At the SCAN level, L12 NiFe3 shows a DOS within ~0.2 eV of E_F of 0.948 states/eV per atom, a Fermi-surface average of v_F of 3.375 10⁵ m/s, a spin polarisation near the Fermi level of -71.54 % and a maximum local spin moment of 2.707 μB.
According to rSCAN, hcp nickel (+3% biaxial strain in the (0001) plane) has a DOS within ~0.2 eV of E_F of 1.972 states/eV per atom, a spin polarisation near the Fermi level of -85.90 % and a maximum local spin moment of 0.735 μB. Experiment gives unstrained Ni (Fm-3m) an ordered moment of 0.6 μB (for Ni, reduced to saturation at 0 K).